PBEsol run on cubic BaTiO3 finished: volume = 12.7 Å³ per atom [experiment: volume 12.87 Å³/atom (diffraction)]
PBE run on ZnSnN2 (Cm) finished: volume = 14.0 Å³ per atom
PBE run on BaAl4Si3 (P4/mmm) finished: volume = 21.8 Å³ per atom
PET-OMat-S (machine-learned potential) run on PtIrGe2 (Pmc2_1), -0.8% biaxial strain in the (001) plane finished: volume = 16.2 Å³ per atom
PBE run on SmNiB4 (I4/mmm) finished: volume = 10.4 Å³ per atom
PBE+D3(BJ) run on NbMo3S8 (Imm2), +0.5% biaxial strain in the (001) plane finished: volume = 17.6 Å³ per atom
PBE run on Pb3C2Ge (I-4m2) finished: volume = 23.7 Å³ per atom
PET-MAD-S 1.6 (machine-learned potential) run on Te2V2O9 (Fdd2) finished: volume = 13.3 Å³ per atom [experiment: volume 13.21 Å³/atom (diffraction)]
PBEsol run on SnSiO4 (Cmmm), -1.6% uniaxial strain along [100] finished: volume = 9.9 Å³ per atom
PBEsol run on YSc2Ga2N5 (Immm) finished: volume = 11.3 Å³ per atom
PBEsol run on rock-salt NbC (Fm-3m) finished: volume = 11.1 Å³ per atom [experiment: volume 11.16 Å³/atom (diffraction)]
PBE run on NbZr2O6 (I4/mmm) finished: volume = 10.9 Å³ per atom
MACE-MPA-0 (machine-learned potential) run on WTiO4 (Pmn2_1) (remark: doubtful: it relaxed to a cell whose proportions differ from the given one's by over 8%) finished: volume = 11.6 Å³ per atom
CHGNet 0.3.0 (machine-learned potential) run on SnSi3Ge4 (P-43m) finished: volume = 23.8 Å³ per atom
PET-OMAD-S+D3(BJ) (machine-learned potential) run on Ba2ZrTiO6 (Fm-3m), at 6 GPa finished: volume = 12.8 Å³ per atom
PBEsol run on NaBS2 (R3m) finished: volume = 17.4 Å³ per atom [experiment: NaBS2 (R-3c): volume 20.65 Å³/atom (diffraction)]
PBE+D3(BJ) run on ZrTiO4 (P-3m1) finished: volume = 12.9 Å³ per atom
optB88-vdW run on PtCoSi (P6_3/mmc) finished: volume = 12.8 Å³ per atom
MACE-MPA-0 (machine-learned potential) run on BaSrTi2O6 (Fm-3m), +0.5% biaxial strain in the (001) plane finished: volume = 12.8 Å³ per atom
MACE-MPA-0 (machine-learned potential) run on Pt4Ni4Ge3Si5 (Pm) finished: volume = 14.3 Å³ per atom
PBE run on AuCuSn2 (Imm2) finished: volume = 21.6 Å³ per atom
PBE run on In2GaAlP2As2 (Pm), +2.4% biaxial strain in the (010) plane finished: volume = 25.8 Å³ per atom
MEAM (force field) run on PtNi5 (Pmmm) finished: volume = 11.6 Å³ per atom
GFN1-xTB (tight binding) run on beta-GaN, +0.8% biaxial strain in the (001) plane finished: volume = 13.0 Å³ per atom [experiment: unstrained GaN (P63mc): volume 11.52 Å³/atom (diffraction)]